Within r²SCAN+D3(BJ)-ATM+SOC, theta-TaN is found to have a volume of 10.7 Å³ per atom. In the lab, it shows a volume of 10.78 Å³/atom (diffraction).